LiMnO2 (P-1) by MACE-MPA-0+D3(BJ) (machine-learned potential) => average volume per atom 10 Å3/atom [experimental value: LiMnO2 (Pmmn): volume 9.26 Å³/atom (diffraction)]
rock-salt scandium(III) nitride (Fm-3m), +2% uniaxial strain along [001] by r²SCAN => average volume per atom 12 Å3/atom [experimental value: unstrained ScN (Fm-3m): volume 11.46 Å³/atom (diffraction)]
MnCoTi2O6 (R3) by PET-OMat-S (machine-learned potential) (remark: not the ground state) => average volume per atom 11 Å3/atom
Y2FeGa10 (I4/mmm) by GGA-PBE => average volume per atom 19 Å3/atom
Co2FeAl3O8 (R-3m) by PBE+U => average volume per atom 10 Å3/atom
Sn2PtSe6 (P-3m1), +2.4% uniaxial strain along [11-20] by PBE+D3(BJ) => average volume per atom 23 Å3/atom
cubic lanthanum aluminium oxide, -3% uniaxial strain along [001] by PBE+D3 => average volume per atom 11 Å3/atom [experimental value: unstrained LaAlO3 (Pm-3m): volume 11.11 Å³/atom (diffraction)]
TiGeO4 (P-4m2) by rigid-ion Morse (force field) => average volume per atom 11 Å3/atom
InPd2BiSb2 (R3m) by PET-OMat-S (machine-learned potential) => average volume per atom 24 Å3/atom
Ge5SnN8 (Pm), -1% biaxial strain in the (100) plane by PET-OMat-S (machine-learned potential) => average volume per atom 13 Å3/atom
ZrPtS4 (P2/m) by PBE+D3(BJ) => average volume per atom 20 Å3/atom
Ga5PSb4 (P4/mmm), at 3 GPa by DFT-LDA => average volume per atom 20 Å3/atom
NbZrV2Si4 (Pmm2), at 8 GPa by r²SCAN => average volume per atom 14 Å3/atom
nickel monosilicide (Pmmn), +1.2% biaxial strain in the (010) plane by SevenNet-0 (machine-learned potential) (remark: doubtful: it relaxed to a cell whose proportions differ from the given one's by over 8%) => average volume per atom 12 Å3/atom [experimental value: unstrained NiSi (Pnma): volume 12.10 Å³/atom (diffraction)]
niobium tetratelluride (P4/mcc) by GGA-PBEsol => average volume per atom 29 Å3/atom [experimental value: volume 27.67 Å³/atom (diffraction)]
CuAlO2 (R3m), at 4.5 GPa by SevenNet-0 (machine-learned potential) => average volume per atom 10 Å3/atom [experimental value: CuAlO2 (R-3m) at ambient pressure: volume 10.04 Å³/atom (diffraction)]